First-principles data

Compound	Space group	observed	Theory	Cell volume per atom [Å³ per atom]
orthorhombic sodium magnesium aluminum sulfide NaMg2AlS4	No. 31	-	r2SCAN+rVV10	22.7
trigonal Sn2Sb2Te2S3	No. 164	-	HSE06+D3	25.8
Mo2SiSe2S4	P-3m1	-	r2SCAN+rVV10	18.9
tetragonal magnesium sulfide MgS	No. 136	MgS (Fm-3m): volume 17.61 Å³/atom (diffraction)	r2SCAN	23.6
orthorhombic nickel platinum sulfide NiPtS2	No. 53	-	r2SCANh	17.1
trirutile-type NiSb2O6	-	-	r2SCAN+U	11.2
monoclinic YMo2SbO9	No. 15	-	r2SCAN	15.6
orthorhombic calcium aluminum silicide CaAlSi	No. 62	-	r2SCAN	20.8
rhombohedral ordered ZnGa0.5Al0.5	No. 166	-	r2SCAN+rVV10	15.4
LiNbTeSe	P63mc	-	r2SCAN	20.6
cubic cesium lead germanide Cs4PbGe3	No. 218	-	r2SCAN	43.2
rhombohedral ordered Ge0.9Si0.1	No. 160	-	r2SCAN	22.5